First-principles data

Tl2Ga2Se3Te in P3m1 was studied in LDA (remark: doubtful: it includes the strain energy of another functional's geometry), where its E_f equals -0.2 eV/atom.

Within PBEsol, Li₈HfO₆ in R-3 is found to have a lattice constant a of 5.434 Å, a cell parameter along the c axis of 15.32 Å, a ρ of 4.196 g cm⁻³, a mean nearest-neighbor separation of 1.923 Å, a shortest bond length from Li to its first coordination sphere of 1.874 Å and a longest center-to-vertex distance in the Li coordination polyhedron of 2.612 Å.

Ga₂AlAs₃ in P3m1 was studied in PET-MAD-S 1.6 (machine-learned potential), where its E_f equals -0.5 eV/atom.

HfPtGe₂ in Pmn2₁ was studied in PBEsol, where its electronic DOS in a window of about ±0.2 eV centered on the Fermi energy equals 0.379 states/eV per atom.

ZnGe₂SnO₅ in P3m1 was studied in rev-vdW-DF2, where its calculated E_gap equals 0.0 eV.

Within PBE, PbPt₂S₂Te in P-4m2 ((100)-plane biaxial strain: +1.6%, cell clamped out of plane) is found to have a mean nearest-neighbor separation of 2.490 Å, a shortest bond length from Te to its first coordination sphere of 2.575 Å and a longest center-to-vertex distance in the Te coordination polyhedron of 2.578 Å.

silicon dioxide in C2/c (ε_biax = +1.6% in the (010) plane) was studied in PBE, where its calculated lowest direct bandgap equals 5.444 eV. Measurements on unstrained SiO2 (P42/mnm) find an optical gap of 8.75 eV (single crystal, 290 K, optical absorption threshold).

Within LDA, Mg₅In in P-62m (+1.5% strain along [0001], no Poisson relaxation) (remark: doubtful) is found to have an electronic DOS in a window of about ±0.2 eV centered on the Fermi energy of 0.430 states/eV per atom.

BeVMn in Ama2 was studied in CHGNet 0.3.0 (machine-learned potential), where its volume per atom equals 11 A^3/atom.

Within r²SCAN, Zn3Sn in I4/mmm is found to have a lattice constant a of 4.126 Å, a cell parameter along the c axis of 8.301 Å, a ρ of 7.401 g cm⁻³ and a mean nearest-neighbor separation of 2.917 Å.

Within PET-OMAD-S (machine-learned potential), GaAlNSb in P-6m2 (remark: without LO-TO splitting) is found to have a highest phonon wavenumber at q = 0 (without LO–TO splitting) of 445 cm-1.

Within rev-vdW-DF2, disilicon hexabromide in C2/m (+3.38% shear, axes [100] and [010]) (remark: without LO-TO splitting) is found to have a highest phonon wavenumber at q = 0 (without LO–TO splitting) of 534 cm-1.